CuH8C10O4F6 (P-1): theory against experiment

Volume. Calculations give 9.93 Å³/atom with r2SCAN+rVV10. Experiment gives 10.74 Å³/atom (173 K, diffraction).